Calculated properties

The (110) surface of MgNi2Al (Fm-3m) (4.1 Å film) was studied in BLYP, where its density of states within about 0.2 eV of the Fermi level equals 0.611 states/eV per atom. Within HSE06+D3(BJ), VW3Se8 (Pmm2) (remark: doubtful: the run may have ended in a false, metastable or unconverged electronic or spin state) is found to have a density of states within about 0.4 eV of the Fermi level of 0.108 states/eV per atom. Within DFT-r2SCAN, the (100) surface of SrAgTeF (P4/nmm) (8.6 Å film) is found to have an electron affinity of 2.16 eV. a (100)-oriented tetragonal AgCuAl₂S₄ surface (No. 121) (13.3 Å film) was studied in DFT-r2SCAN, where its electron affinity equals 4.96 eV. Within DFT-r2SCAN, a Pd substitutional on Au in tetragonal Au₂In (No. 139) (1 in 18) is found to have a substitution energy of -0.50 eV. Within DFT-PBEsol, Mg4Au3As (R-3m) is found to have a volume of 17.8 Å³/atom. An Au substitutional on Ta in AlB2-type tantalum diboride (No. 191) (1 in 24) was studied in DFT-HSE06, where its density of states within about 0.4 eV of the Fermi level equals 0.256 states/eV per atom. The (100) surface of Sr3As2 (Immm) (13.7 Å film) was studied in DFT-PBEsol, where its theoretical band gap equals 0.00 eV. a (110)-oriented tetragonal Hf₂RhZn surface (No. 123) (9.3 Å film) was studied in DFT-r2SCAN, where its work function equals 4.24 eV. A Ti substitutional on Sc in trigonal RbScGeBr₆ (No. 149) (1 in 6) was studied in DFT-PBEsol, where its substitution energy equals 2.31 eV. Within LAK, neutral antisite Au on the Sb sublattice in hexagonal BaAuSb (No. 194) (24-atom cell) is found to have a theoretical gap between filled and empty levels of 0.000 eV. Within DFT-HSE06, a (112̄0)-oriented rhombohedral LaPt₄CuGa₂ surface (No. 166) (8.5 Å film) is found to have a work function of 4.40 eV. rhombohedral RbDyO₂ (No. 166) was studied in DFT-r2SCAN, where its volume equals 17.1 Å³/atom. Experimentally, it has a volume of 16.96 Å³/atom (diffraction). Within DFT-r2SCAN, the (111) surface of WIr3 (Pm-3m) (4.5 Å film) is found to have a mean distance to the nearest neighbour of 2.566 Å, a distance between the film's outermost nuclei of 2.123 Å and a shortest distance between two atoms of 2.566 Å. Within HSE12, a (001)-oriented orthorhombic NbPtSi surface (No. 62) (14.7 Å film) is found to have a work function of 4.61 eV. tetragonal La₂Pt₂In (No. 127) was studied in DFT-r2SCAN (remark: doubtful), where its density of states within about 0.2 eV of the Fermi level equals 0.527 states/eV per atom. A neutral Cl vacancy in tetragonal Sr₂CoO₂Cl₂ (No. 139) (35-atom cell) was studied in DFT-r2SCAN (remark: doubtful: the run may have ended in a false, metastable or unconverged electronic or spin state), where its density of states within about 0.4 eV of the Fermi level equals 0.229 states/eV per atom, its spin polarisation near the Fermi level equals -72.37 %, its net spin moment of the cell equals 12.9 μB and its largest spin moment on one atom equals 2.295 μB. Within DFT (LDA), monoclinic ordered InTe₀.₂₅S₀.₇₅ (No. 6) is found to have a theoretical widest gap near the Fermi level of 0.942 eV and a theoretical gap between filled and empty levels of 0.942 eV. a (112̄0)-oriented rhombohedral WSiC₂ surface (No. 160) (4.6 Å film) was studied in DFT-r2SCAN, where its surface energy equals 2.06 J/m2. Within SCAN+rVV10, the (101) surface of Hf8Sn (I4/mmm) (7.8 Å film) (remark: doubtful: it includes the strain energy of another functional's geometry) is found to have a surface energy of 2.20 J/m2. Within DFT-HSE06, a C substitutional on P in rhombohedral SrGe₂P₂ (No. 166) (1 in 14) is found to have a density of states within about 0.4 eV of the Fermi level of 0.083 states/eV per atom. Within DFT-PBEsol, trigonal Ba₃SrTaNbO₉ (No. 156) (remark: doubtful: the result may have an error that comes from the set-up or the analysis) is found to have a mean electron effective mass of 0.75 m_e. Within PBEsol+U, the (001) surface of LaCrF6 (Fm-3m) (4.2 Å film) is found to have a surface energy of 0.69 J/m2. Within PET-OMat-S (machine-learned potential), monoclinic Ca₈CuNi₃ (No. 6) is found to have a bulk modulus of 25 GPa.